DFT results

Calculations on CdZnGa$_{4}$O$_{8}$ (F$\bar{4}$3m, no. 216) (uniaxial strain ε = +3% along [001]) with DFT (PBEsol) yield an average volume per atom of 11 Å^3/atom.
Calculations on WNb$_{2}$SnS$_{8}$ (C2/m, no. 12) with PET-OMAD-S (machine-learned potential) yield a modulus of rigidity (Hill average) of 27.66 GPa and a Hill-averaged Young's modulus of 69.10 GPa.
Calculations on CoNiSi$_{4}$ (P4/mmm, no. 123) with DFT (PBE) yield an average volume per atom of 13 Å^3/atom.
In the lab, Mn3GaC (Pm-3m) shows a saturation moment per atom of 0.852 μB (cubic perovskite, ferromagnetic cubic phase). With r2SCAN meta-GGA, we obtain for antiperovskite Mn$_{3}$GaC a net magnetic moment μ of 1.9 μB per atom.
Calculations on MgZnO$_{2}$ (P3m1, no. 156) ((0001) in-plane biaxial strain of +1.6%) with PET-OMat-S+D3(BJ) (machine-learned potential) yield a lowest optical phonon frequency at Γ (imaginary shown as negative) of 134.6 cm^-1.
Calculations on SiSn (Imm2, no. 44) ((001) in-plane biaxial strain of +2.4%) with DFT-LDA yield a strain energy E$_{s}$ of 10.09 meV per atom and a direction-averaged in-plane stress σ$_{ip}$ (positive for tension) of 2.507 GPa.
With r2SCAN meta-GGA, we obtain for CsMgI$_{3}$ (P6$_{3}$/mmc, no. 194) (remark: doubtful) an effective mass of electrons of 0.59 m₀.
Calculations on YAlO$_{3}$ (R$\bar{3}$c, no. 167) with HSE06 hybrid DFT yield a theoretical direct gap E$_{g}$,dir of 6.864 eV.
In experiments on Sn (Fd-3m), the bulk modulus is 42.6 GPa (α (diamond cubic)). Calculations on diamond cubic Sn with DFT (PBE) yield a bulk modulus B$_{0}$ of 36 GPa.
Calculations on BaSnZr$_{2}$O$_{6}$ (Pmm2, no. 25) with DFT (PBE) yield an average volume per atom of 15 Å^3/atom.
With PET-OMat-S (machine-learned potential), we obtain for TiCo$_{2}$Al$_{2}$ (I4/mmm, no. 139) ((001) in-plane biaxial strain of +1%) an average volume per atom of 13 Å^3/atom.
With optB88-vdW, we obtain for YScAl2N4 (P2/m) a ΔH$_{f}$ of -1.6 eV/atom.
Calculations on NiCu$_{2}$Al (P2/m, no. 10) with DFT (PBE) yield a mean density of states in a window of roughly ±0.2 eV centred on E$_{F}$ of 0.452 states/eV per atom and an average Fermi velocity of 5.324 10⁵ m/s.
With DFT (PBE), we obtain for Cs1 O6 Sn2 Y1 (P4/mmm) an effective mass of electrons of 0.17 m₀.
With WC, we obtain for 1:2 ordered perovskite Ba$_{3}$ZnTa$_{2}$O$_{9}$ (remark: doubtful: it includes the strain energy of another functional's geometry) a ΔH$_{f}$ of -3.1 eV/atom.
Calculations on SnMoS$_{3}$Te (P3m1, no. 156) with PBE+D3(BJ) yield an average volume per atom of 21 Å^3/atom.
With r2SCAN meta-GGA, we obtain for Ga$_{2}$GeSiO$_{7}$ (Cm, no. 8) an average volume per atom of 11 Å^3/atom.
Experiment gives Si0.5Ge0.5 (diamond-type random alloy, Fd-3m) a highest zone-centre phonon of 490 cm⁻¹ (film, 300 K, Raman scattering). With PW91, we obtain for wurtzite SiGe (uniaxial strain ε = -1.5% along [11$\bar{2}$0]) (remark: without LO-TO splitting) a highest optical phonon frequency at Γ of 405 cm^-1.
Calculations on Ga$_{5}$AlN$_{6}$ (P3m1, no. 156) with DFT (PBEsol) (remark: doubtful: it includes the strain energy of another functional's geometry) yield a ΔH$_{f}$ of -0.9 eV/atom.
With PET-OMat-S (machine-learned potential), we obtain for Mn$_{2}$AgZn (P4/mmm, no. 123) (remark: not the ground state) a bulk modulus B$_{0}$ of 86 GPa.
With r2SCAN meta-GGA, we obtain for Sn$_{2}$S$_{3}$Te (Ima2, no. 46) (remark: doubtful: the gap is so narrow that the bands may be crossed or inverted) a theoretical direct gap E$_{g}$,dir of 0.020 eV.
With MACE-MPA-0+D3(BJ) (machine-learned potential), we obtain for InGaAl2P4 (P-4m2) a second-order elastic constant C$_{44}$ of 53.76 GPa, a Poisson's ratio (Hill) of 0.307, an estimated Vickers hardness (empirical correlation) of 6.051 GPa, a longitudinal wave speed c$_{L}$ in a polycrystal of 6.415 km/s, a v$_{t}$ (polycrystal) of 3.388 km/s and a θ$_{D}$^el of 405.2 K.
Calculations on YCo$_{4}$B (P6/mmm, no. 191) with optB88-vdW (remark: doubtful: it includes the strain energy of another functional's geometry) yield a ΔH$_{f}$ of -0.3 eV/atom.
With GW (G0W0 from PBE), we obtain for GaCu2InO4 (P-3m1) a theoretical direct gap E$_{g}$,dir of 2.027 eV.
As measured, TiO2 (phase not stated) has a band gap of 3.03 eV (0 K). With DFT (PBEsol), we obtain for TiO$_{2}$ (C2/c, no. 15) a theoretical band gap E$_{g}$ of 3.6 eV.
With r²SCAN+D4, we obtain for Ca$_{2}$CdZnS$_{4}$ (P4/mmm, no. 123) (remark: doubtful) a mean density of states in a window of roughly ±0.2 eV centred on E$_{F}$ of 0.022 states/eV per atom.
With DFT (PBEsol), we obtain for FeSi-type RuSi (P213) (-1.5% biaxial strain in the (001) plane) a strain energy E$_{s}$ of 6.063 meV per atom and a direction-averaged in-plane stress σ$_{ip}$ (positive for tension) of -5.000 GPa.
Calculations on Mg$_{2}$SSe (P4/mmm, no. 123) (uniaxial strain ε = -1.5% along [110]) with DFT (PBE) yield a theoretical band gap E$_{g}$ of 2.1 eV.
Measurements on CoF2 (P42/mnm) find a volume of 11.68 Å³/atom (diffraction). With SevenNet-0 (machine-learned potential), we obtain for CoF$_{2}$ (P4$_{2}$/mnm, no. 136) an average volume per atom of 12 Å^3/atom.
Calculations on PbSbAsO$_{6}$ (P$\bar{3}$1c, no. 163) ((0001) in-plane biaxial strain of -1.2%) with MACE-MPA-0 (machine-learned potential) yield an average volume per atom of 14 Å^3/atom.
With revTPSS, we obtain for MnFePtNi (P4mm, no. 99) (-2.4% biaxial strain in (110), no Poisson relaxation) a mean density of states in a window of roughly ±0.2 eV centred on E$_{F}$ of 0.648 states/eV per atom, an average Fermi velocity of 3.988 10⁵ m/s, a spin polarisation near the Fermi level of -38.69 % and a maximum local spin moment of 3.449 μB.
In experiments on LaTiO3 (orthorhombic perovskite, Pbnm, Pnma), the band gap is 0.2 eV. Calculations on LaTiO3 (P3m1) with HSEsol yield a theoretical band gap E$_{g}$ of 0.0 eV.